We ran HSE06 on Cu2Al2SbPCl2 (space group C2) and found that its calculated E_gap is 2.0 eV.
We ran MS2 on CsCl (space group No. 221) (-4.5% biaxial strain in (110), no Poisson relaxation) and found that its calculated E_gap is 5.7 eV. Experiment gives unstrained CsCl (Pm-3m) a band gap of 8.0 eV.
When an atomically thin sheet of MoS2 is calculated with PBE, the calculated E_gap is 1.7 eV.
When Ga3AlO6 (space group No. 8) (ε_[001] = +1.5%, uniaxial) is calculated with PBEsol, the calculated E_gap is 2.6 eV. As measured, Al0.5Ga1.5O3 (alloy, monoclinic beta, C2/m) has a band gap of 5.15 eV (film, XPS energy loss onset).
When GaPN2O (space group Cm) (+1.5% biaxial strain in the (001) plane) is calculated with HSE06@PBE, the calculated E_gap is 5.0 eV.
We ran HSE06 on Sn3GeO4 (space group Cm) and found that its calculated E_gap is 2.2 eV.
We ran HSE06 on HgZnSe2 (space group No. 164) and found that its calculated E_gap is 1.3 eV.
We ran B3LYP on berndtite (SnS2) (space group No. 164) ((0001) in-plane biaxial strain of -0.8%) and found that its calculated E_gap is 2.5 eV. In the lab, unstrained SnS2 (CdI2 type, P-3m1) shows a band gap of 2.21 eV (indirect, optical absorption).
When Mo4SeTe7 (space group Pm) (-1.5% biaxial strain in the (001) plane) is calculated with HSE06@PBE, the calculated E_gap is 1.1 eV.
When Hf2ZrSnO8 (space group No. 65) is calculated with HSE06@PBE, the calculated E_gap is 4.5 eV.
We ran PBE0@PBE on YTeCl (space group No. 186) (in the BiTeCl lattice) and found that its calculated E_gap is 3.1 eV.
We ran GW (G0W0@PBE) on BN (space group No. 42) (+1.5% biaxial strain in (010), no Poisson relaxation) and found that its calculated E_gap is 4.8 eV. Measurements on unstrained BN (hexagonal, P63/mmc) find a band gap of 6.4 eV (approximate).